Calculated properties

monoclinic TaW2Mo [P2/m, no. 10], biaxially strained by +2.25% in the (001) plane by PBEsol -> length of lattice vector a 2.819 Å, b-axis length 4.594 Å, length of lattice vector c 5.162 Å, theoretical density 16.30 g/cm^3, average nearest-neighbor distance 2.696 Å, shortest Mo–neighbor distance in the first coordination shell 2.698 Å
cubic Li2TaNbO6 [Fm-3m, no. 225] by PBEsol -> length of lattice vector a 7.856 Å, theoretical density 5.257 g/cm^3, average nearest-neighbor distance 2.125 Å
face-centered cubic elemental silver by r2SCAN -> length of lattice vector a 4.103 Å, theoretical density 10.37 g/cm^3, average nearest-neighbor distance 2.901 Å, min. NN distance for Ag 2.901 Å [experiment: a = 4.08 Å (cubic, 300 K), density 10470 kg/m³, or 10.47 g/cm³ (298 K)]
triclinic SnSeS [P1, no. 1], biaxially strained by +1% in the (001) plane by PBE+D3(BJ) -> length of lattice vector a 6.564 Å, b-axis length 6.565 Å, length of lattice vector c 6.969 Å, theoretical density 5.232 g/cm^3, average nearest-neighbor distance 2.635 Å, shortest Se–neighbor distance in the first coordination shell 2.708 Å
monoclinic Y2GeSiO7 [Cm, no. 8], biaxially strained by -0.75% in the (010) plane by PBE -> length of lattice vector a 6.929 Å, b-axis length 9.227 Å, length of lattice vector c 4.857 Å, theoretical density 4.274 g/cm^3, average nearest-neighbor distance 1.793 Å, shortest Ge–neighbor distance in the first coordination shell 1.752 Å
InNbC2 [P63mc], +2.4% biaxial strain in the (11-20) plane by PBEsol -> length of lattice vector a 3.580 Å, length of lattice vector c 11.55 Å, theoretical density 6.142 g/cm^3, average nearest-neighbor distance 2.062 Å, shortest C–neighbor distance in the first coordination shell 1.957 Å, maximum distance from C to its first-shell neighbors 2.376 Å
Na2CoGaO4 [P-3m1], at 10 GPa by PBE -> length of lattice vector a 2.918 Å, length of lattice vector c 10.37 Å, theoretical density 5.182 g/cm^3, average nearest-neighbor distance 2.052 Å, shortest Co–neighbor distance in the first coordination shell 1.939 Å, maximum distance from Co to its first-shell neighbors 1.939 Å
α-germanium monotelluride [R3m, no. 160], biaxially strained by -0.8% in the (11-20) plane by PBEsol -> length of lattice vector a 4.142 Å, length of lattice vector c 10.40 Å, theoretical density 6.419 g/cm^3, average nearest-neighbor distance 2.820 Å, shortest Ge–neighbor distance in the first coordination shell 2.820 Å, maximum distance from Ge to its first-shell neighbors 3.112 Å [experiment: unstrained GeTe (R3m): a = 4.173, c = 10.691 Å (300 K, diffraction), density 6.14 g/cm³]
monoclinic HfZrTi2O8 [Pm, no. 6], [010] axis strained uniaxially by +1.5% by PBEsol -> length of lattice vector a 6.187 Å, b-axis length 3.908 Å, length of lattice vector c 9.211 Å, theoretical density 3.679 g/cm^3, average nearest-neighbor distance 1.898 Å, shortest Ti–neighbor distance in the first coordination shell 1.796 Å
triclinic CuSnF6 [P-1, no. 2] by PBEsol -> length of lattice vector a 5.104 Å, b-axis length 5.197 Å, length of lattice vector c 5.410 Å, theoretical density 4.527 g/cm^3, average nearest-neighbor distance 1.931 Å
monoclinic YSc4InN6 [C2/m, no. 12], biaxially strained by +1.6% in the (001) plane by r2SCAN -> length of lattice vector a 5.717 Å, b-axis length 9.981 Å, length of lattice vector c 5.593 Å, theoretical density 5.167 g/cm^3, average nearest-neighbor distance 2.259 Å, shortest Y–neighbor distance in the first coordination shell 2.325 Å
rhombohedral ordered Mg0.5Zn0.5O [R-3m, no. 166], biaxially strained by +2% in the (0001) plane by PBEsol -> length of lattice vector a 3.067 Å, length of lattice vector c 14.43 Å, theoretical density 5.154 g/cm^3, average nearest-neighbor distance 2.134 Å, shortest Mg–neighbor distance in the first coordination shell 2.127 Å, maximum distance from Mg to its first-shell neighbors 2.127 Å
Fe2AlO4 spinel [Fd-3m] by PBEsol -> length of lattice vector a 8.259 Å, theoretical density 4.779 g/cm^3, average nearest-neighbor distance 1.869 Å [experiment: a = 8.31 Å (powder XRD)]
hexagonal ErCoPb [P6_3mc, no. 186] by PBE -> length of lattice vector a 9.094 Å, length of lattice vector c 6.949 Å
trigonal HfTaSnS6 [P3m1, no. 156], under an applied pressure of 2 GPa by PBE+D3(BJ) -> length of lattice vector a 3.504 Å, length of lattice vector c 16.80 Å, theoretical density 6.232 g/cm^3, average nearest-neighbor distance 2.513 Å, shortest Hf–neighbor distance in the first coordination shell 2.512 Å, maximum distance from Hf to its first-shell neighbors 2.514 Å
monoclinic SrZrZn4Sb4 [P2/m, no. 10], biaxially strained by +3% in the (001) plane by PBEsol -> length of lattice vector a 7.178 Å, b-axis length 4.621 Å, length of lattice vector c 7.393 Å, theoretical density 6.284 g/cm^3, average nearest-neighbor distance 2.754 Å, shortest Sb–neighbor distance in the first coordination shell 2.648 Å
Zn2Ga3AlO8 [R-3m] by PBEsol -> length of lattice vector a 5.874 Å, length of lattice vector c 14.27 Å, theoretical density 5.781 g/cm^3, average nearest-neighbor distance 1.951 Å
monoclinic SnGe3Se2Te2 [C2/m, no. 12] by PBEsol -> length of lattice vector a 13.70 Å, b-axis length 4.123 Å, length of lattice vector c 7.143 Å, theoretical density 6.261 g/cm^3, average nearest-neighbor distance 2.845 Å, β angle of the conventional unit cell 99.78 °
Cu2In2SeS3 [C2] by r2SCAN -> length of lattice vector a 12.57 Å, b-axis length 5.592 Å, length of lattice vector c 5.587 Å, theoretical density 5.019 g/cm^3, average nearest-neighbor distance 2.368 Å, β angle of the conventional unit cell 116.3 °
monoclinic YScIn2N4 [P2/m, no. 10] by PBEsol -> length of lattice vector a 5.590 Å, b-axis length 3.328 Å, length of lattice vector c 5.760 Å, theoretical density 6.922 g/cm^3, average nearest-neighbor distance 2.300 Å, β angle of the conventional unit cell 110.1 °
tetragonal Ca2HgH6 [I4/mmm, no. 139] by r2SCAN -> length of lattice vector a 4.030 Å, length of lattice vector c 12.61 Å, theoretical density 4.650 g/cm^3, average nearest-neighbor distance 2.083 Å
monoclinic ordered Zr0.25Ti0.75O2 [P2, no. 3], [001] axis strained uniaxially by +0.8% by r2SCAN -> length of lattice vector a 4.651 Å, b-axis length 5.557 Å, length of lattice vector c 5.017 Å, theoretical density 4.647 g/cm^3, average nearest-neighbor distance 1.893 Å, shortest O–neighbor distance in the first coordination shell 1.863 Å
tetragonal Ba2TiSnO6 [P4mm, no. 99] by PBEsol -> length of lattice vector a 5.717 Å, length of lattice vector c 4.135 Å, theoretical density 6.601 g/cm^3, average nearest-neighbor distance 2.136 Å
tetragonal CePd2Ga2 [P4/nmm, no. 129], biaxially strained by +1.5% in the (110) plane by PBEsol -> length of lattice vector a 4.178 Å, length of lattice vector c 10.61 Å, theoretical density 8.838 g/cm^3, average nearest-neighbor distance 2.622 Å, shortest Pd–neighbor distance in the first coordination shell 2.473 Å, maximum distance from Pd to its first-shell neighbors 2.538 Å [experiment: unstrained CePd2Ga2 (P4/nmm): a = 4.425, c = 9.845 Å (polycrystal, 295 K, powder XRD)]